1. Zr₂N (No. 136): MACE-MPA-0 (machine-learned potential) mean atomic volume 16 Å^3/atom
2. GaSc₅N₆ (No. 10), on the lattice of Sc5InN6: optB88-vdW computed band gap 0.4 eV
3. AlNbTiC (No. 164), P-3m1 order with 17% unlike pairs: WC electronic density of states near the Fermi level (within about 0.4 eV) 0.367 states/eV per atom
4. CsCl-type HgCa (No. 221): PBE+D3 electronic density of states near the Fermi level (within about 0.2 eV) 0.566 states/eV per atom, average Fermi velocity 7.842 10⁵ m/s, arithmetic mean of the Voigt and Reuss shear moduli 22.82 GPa, VRH-averaged elastic modulus E 57.31 GPa, single-crystal elastic constant C11 61.24 GPa, single-crystal elastic constant C12 28.05 GPa
5. CrN (No. 194): AM05 electronic density of states near the Fermi level (within about 0.2 eV) 0.705 states/eV per atom, average Fermi velocity 3.687 10⁵ m/s
6. orthorhombic SiS₂ (No. 72): GW (G0W0@LDA) computed minimum direct energy gap 4.694 eV
7. SnCo₂Au (No. 187), spins ferromagnetic: DFT (PBE) electronic density of states near the Fermi level (within about 0.4 eV) 1.072 states/eV per atom, electron spin polarization in an energy window around EF -56.00 %, maximum local spin moment 1.228 μ_B
8. L10 FeNi (No. 123): DFT (PBEsol) electronic density of states near the Fermi level (within about 0.2 eV) 0.636 states/eV per atom, average Fermi velocity 4.565 10⁵ m/s, electron spin polarization in an energy window around EF -31.76 %, maximum local spin moment 2.534 μ_B; vs measured: Fe0.5Ni0.5 (alloy, Fm-3m): ordered moment = 2.54 μB (single crystal, for Fe, 300 K, disordered, neutron scattering)
9. VSSe, sheet, -1% biaxial strain in its plane: DFT (PBE) total magnetic moment per atom 0.3 Bohr magnetons per atom
10. BaSrHgAs2 (P3m1): PBE+D3 (remark: doubtful) electronic density of states near the Fermi level (within about 0.2 eV) 0.109 states/eV per atom
11. AlI3, sheet, +3% biaxial strain in its plane: hybrid DFT (HSE06) computed minimum direct energy gap 3.523 eV
12. ZrSiC₂ (No. 160), on the lattice of TiSiC2: optB88-vdW computed band gap 1.0 eV
13. ZnHgCl₄, sheet, +3% uniaxial strain in its plane, at right angles to a shortest lattice vector: HSE06@PBE computed band gap 3.9 eV
14. VLaO₃ (No. 167), +3% shear strain between [11-20] and [1-100]: AM05 total magnetic moment per atom 0.4 Bohr magnetons per atom
15. Ga₂InSc₂N₅ (No. 166), +2.25% biaxial strain in the (0001) plane: PET-MAD-S 1.6 (machine-learned potential) strain energy 16.45 meV atom⁻¹, mean in-plane stress σ∥ (positive = tensile) 10.43 GPa
16. Si₅Ge₃ (No. 215): DFT (PBEsol) hole conductivity effective mass (directional harmonic mean) 0.169 m_0
17. Ga₂MgO₄ (No. 139): DFT (r2SCAN) D_calc 5.170 g/cm³, average nearest-neighbor distance 1.806 Å, a 3.792 Å, cell length c 10.18 Å, average Ga-site bond length (9 nearest neighbors) 2.447 Å; vs measured: Ga2MgO4 (inverse spinel, Fd-3m): density = 5.33 g/cm³
18. W₂GaCuO₈ (No. 3): DFT (PBE) (remark: doubtful) hole conductivity effective mass (directional harmonic mean) 3.302 m_0
19. Ga₂ScBN₄ (No. 156), on the lattice of ScAl2BN4: hybrid DFT (HSE06) computed minimum direct energy gap 3.821 eV
20. Sn₂MgCa (No. 123): DFT (PBE) electronic density of states near the Fermi level (within about 0.2 eV) 0.432 states/eV per atom
21. FeLiPO₄ (No. 62): LDA+U (remark: not the ground state) maximum local spin moment 3.659 μ_B; vs measured: ordered moment = 3.8 μB (olivine, for Fe, neutron diffraction)
22. Ta2Nb4C3 (P-3m1), -1.5% uniaxial strain along [1-100]: DFT (PBE) a 3.101 Å, cell length c 14.98 Å, D_calc 10.14 g/cm³, average nearest-neighbor distance 2.179 Å, minimum distance from Ta to its nearest neighbors 2.178 Å, maximum first-shell bond length around tantalum 2.196 Å
23. half-Heusler SnPtMn, +2% biaxial strain in the (111) plane: DFT (PBEsol) mean atomic volume 19 Å^3/atom; vs measured: unstrained SnPtMn (F-43m): volume = 20.47 Å³/atom (diffraction)
24. V₃Fe₂Ca₅O₁₄ (No. 1): PBE+U a 5.560 Å, length of lattice vector b 5.644 Å, cell length c 11.23 Å
25. ilmenite-type MnGeO3 (R-3), -3.6% uniaxial strain along [0001]: SevenNet-l3i5 (machine-learned potential) strain energy 8.910 meV atom⁻¹, applied uniaxial stress (σ > 0 for tension) -7.139 GPa
26. GaInCu₂O₄ (No. 164): DFT (PBEsol) a 3.138 Å, cell length c 11.54 Å, D_calc 6.338 g/cm³, average nearest-neighbor distance 1.899 Å, minimum distance from Ga to its nearest neighbors 2.047 Å, maximum first-shell bond length around gallium 2.047 Å
27. Pt₃PdO₃Te (No. 6): DFT (PBEsol) arithmetic mean of the Voigt and Reuss shear moduli 15.12 GPa, VRH-averaged elastic modulus E 43.71 GPa
28. rhombohedral Sb (No. 166), -0.5% biaxial strain in the (0001) plane: PET-MAD-S 1.6 (machine-learned potential) mean atomic volume 32 Å^3/atom; vs measured: unstrained Sb (R-3m): volume = 29.96 Å³/atom (4 K, diffraction)
29. Ni₄Pt₂FeCo (No. 47), -1.6% biaxial strain in the (001) plane: DFT (PBE) total magnetic moment per atom 1.0 Bohr magnetons per atom
30. Pb3Ti2SnO9 (Cm): DFT (PBE) (remark: doubtful) me* 0.90 m_0
31. Ni₂Pt₃Fe (No. 47): WC maximum local spin moment 3.091 μ_B
32. ZrSiTe (No. 129): MACE-MPA-0 (machine-learned potential) mean atomic volume 24 Å^3/atom; vs measured: volume = 21.66 Å³/atom (295 K, diffraction)